At the PBEsol level, Cs3RbCl4 (Im-3m) shows an elastic stiffness constant C<sub>44</sub> of 8.96 GPa, a Poisson's ratio (Voigt–Reuss–Hill average) of 0.256, a polycrystalline P-wave velocity of 2.913 km/s, a shear sound speed (polycrystalline) of 1.668 km/s and a Debye temperature from elastic wave velocities of 172.3 K.

At the LDA level, an isolated sheet of SnSeTe (biaxially strained in plane by +1%) shows an electron work function of 5.48 eV.

At the PBEsol level, Mg3Cu4Sn (I4/mmm) shows a DOS near E<sub>F</sub> (about ±0.2 eV) of 0.254 states/eV per atom.

At the HSE06 level, orthorhombic YPdAu<sub>4</sub> intermetallic (Cmcm) shows a DOS near E<sub>F</sub> (about ±0.4 eV) of 0.269 states/eV per atom and an energy relative to the R3m phase of 16.66 meV atom⁻¹.

At the PBEsol level, Ba<sub>2</sub>GdSbO<sub>6</sub> double perovskite shows a computed energy gap of 3.74 eV. In the lab, it shows a band gap of 4.46 eV (UV-Vis reflectance).

At the optPBE-vdW level, Y2Ru2O7 (Fd-3m) (-2% biaxial strain in the (001) plane) shows a DOS near E<sub>F</sub> (about ±0.4 eV) of 0.726 states/eV per atom, a near-E<sub>F</sub> spin polarization of -13.38 % and a maximum spin magnetic moment on a single atom of 0.322 μB. Experimentally, unstrained Y2Ru2O7 (cubic pyrochlore, Fd-3m) has an ordered moment of 1.36 μB (for Ru, neutron powder diffraction).

According to PBEsol, orthorhombic LaNi<sub>4</sub>Si (lanthanum nickel silicide) (Cmmm) has a heat of formation of -0.57 eV/atom.

At the rVV10 level, orthorhombic CF<sub>3</sub>I (Cmce) (at a pressure of 0.5 GPa) (remark: doubtful: the result may have an error that comes from the set-up or the analysis) shows an electron band mass of 7.80 m₀.

At the PET-OMAD-S (machine-learned potential) level, tetragonal Ta<sub>5</sub>Ti<sub>3</sub> intermetallic (P4/mmm) shows a cell volume per atom of 17.1 Å^3/atom.

According to PBEsol, tetragonal Ag<sub>2</sub>MnSiSe<sub>4</sub> (I-4) (remark: doubtful) has a directional harmonic mean hole mass ⟨1/m<sub>h</sub>*⟩⁻¹ of 1.266 m₀.

According to PET-MAD-S 1.6 (machine-learned potential), rhombohedral Sc<sub>2</sub>Ti<sub>2</sub>Ir<sub>3</sub> intermetallic (R-3m) (+1.5% uniaxial strain parallel to [1-100]) has a cell volume per atom of 17.6 Å^3/atom.

According to rev-vdW-DF2, NiO (I4/mmm) (spins parallel) has a unit cell dimension a of 2.935 angstrom, a unit cell dimension c of 4.152 angstrom, a mass density of 6.937 g/cm^3 and a nearest-neighbor distance averaged over all atoms of 2.075 angstrom. As measured, NiO (Fm-3m) has a density of 6.72 g/cm³ (298 K).

At the TASK level, rhombohedral BeHg<sub>3</sub>Te<sub>3</sub>S (R3m) shows a computed minimum direct band gap of 0.931 eV.

According to PBEsol, Sr2YBiO2Te3 (Cm) (+2.4% biaxial strain in the (001) plane) has a cell volume per atom of 27.9 Å^3/atom.

According to PBEsol, orthorhombic Co<sub>6</sub>Al<sub>5</sub>Si (cobalt aluminum silicide) (Cmmm) has a unit cell dimension a of 3.976 angstrom, a b lattice parameter of 11.93 angstrom, a unit cell dimension c of 5.607 angstrom, a mass density of 6.451 g/cm^3 and a nearest-neighbor distance averaged over all atoms of 2.403 angstrom.

According to PET-OMAD-S (machine-learned potential), monoclinic Sn<sub>2</sub>Pb<sub>7</sub>Si (tin lead silicide) (Cm) has an arithmetic mean of the Voigt and Reuss shear moduli of 12.13 GPa, a VRH Young's modulus of 32.47 GPa, a Poisson's ratio (Voigt–Reuss–Hill average) of 0.339, a polycrystalline P-wave velocity of 2.555 km/s, a shear sound speed (polycrystalline) of 1.263 km/s and a Debye temperature from elastic wave velocities of 126.1 K.